Calculated properties

1. 3C-SiC in F-43m, -2% biaxial strain in the (001) plane: PBE+D3 calculated bandgap 1.16 eV; vs lab value: unstrained SiC (3C, F-43m): band gap = 2.3 eV (indirect)
2. PdSb2 in Pa-3: DFT-PBEsol calculated bandgap 0.00 eV; vs lab value: band gap = 0 eV (a metal, no gap)
3. LaTe3 in Cmcm, +2% uniaxial strain along [010]: PBE+D3(BJ) calculated bandgap 0.00 eV; vs lab value: unstrained LaTe3 (Cmcm): band gap = 0 eV (a metal, no gap)
4. PbI2, sheet, biaxially strained in plane by +2%: TPSS calculated bandgap 2.58 eV
5. α-rhombohedral B, applied [1-100]–[0001] shear of +1.2%: GW (G₀W₀@PBE) calculated bandgap 1.90 eV; vs lab value: unstrained B (β-rhombohedral, R-3m): band gap = 1.56 eV
6. orthorhombic CsPd2F5 in Imma, biaxially strained by +2.25% in the (001) plane: DFT-PBE calculated bandgap 0.00 eV
7. orthorhombic FeB2 in Pnma, biaxially strained by +2% in the (010) plane: hybrid DFT (HSE06) calculated bandgap 1.11 eV
8. Ruddlesden-Popper Ba2ZrO4: DFT (LDA) calculated bandgap 2.98 eV
9. TaNb3Si3Ge in Pm: rSCAN calculated bandgap 0.00 eV
10. W3MoS2Se6 in P3m1, -3% uniaxial strain along [1-100], other dimensions held: HSE06@PBE calculated bandgap 1.07 eV
11. monoclinic CoFe in Cm, uniaxial strain ∥ [100]: +1.6%: DFT-PBEsol calculated bandgap 0.00 eV; vs lab value: unstrained CoFe (phase not stated): band gap = 0 eV (metallic, no gap)
12. tetragonal CaPbTe2 in P4/mmm, biaxially strained by +2.4% in the (001) plane: PBE0@PBE calculated bandgap 2.05 eV
13. tetragonal BiCuSeO in P4/nmm, under 10 GPa pressure: mBJ calculated bandgap 1.13 eV; vs lab value: BiCuSeO (tetragonal ZrCuSiAs type, P4/nmm) at ambient pressure: band gap = 0.8 eV (powder, 300 K, UV-Vis diffuse reflectance)
14. K5LiSe3 in P-62m, at 3 GPa: DFT (r2SCAN) calculated bandgap 1.92 eV
15. cubic WCl6 in Im-3m, +1% biaxial strain in (001), no Poisson relaxation: hybrid DFT (HSE06) calculated bandgap 2.60 eV
16. trigonal ZrSiC2 in P3m1: PBE0@PBE calculated bandgap 1.77 eV
17. orthorhombic SnO in Cmc2_1, under 6 GPa pressure: GW (G₀W₀@PBE) calculated bandgap 1.05 eV; vs lab value: SnO (P4/nmm) at ambient pressure: band gap = 0.7 eV
18. tetragonal ordered Sn0.5Si0.5O2 in I-4: GW (G₀W₀@PBE) calculated bandgap 5.94 eV
19. trigonal Bi3InGa2N6 in P3m1: DFT-PBEsol calculated bandgap 0.00 eV
20. monoclinic NbW3S7Se in Cm, uniaxial ε_[100] = +2%, ε⊥ = 0: vdW-DF2 calculated bandgap 0.00 eV
21. trigonal AlBNP in P3m1, biaxially strained by -1% in the (0001) plane: DFT-PBE calculated bandgap 1.18 eV
22. tetragonal Nb2CN in P4/mmm: LAK calculated bandgap 0.00 eV
23. monoclinic NbSbO5 in Cc, biaxially strained by -2.4% in the (001) plane: DFT-PBE calculated bandgap 2.25 eV
24. orthorhombic ScNbSn2F6 in Amm2: hybrid DFT (HSE06) calculated bandgap 0.00 eV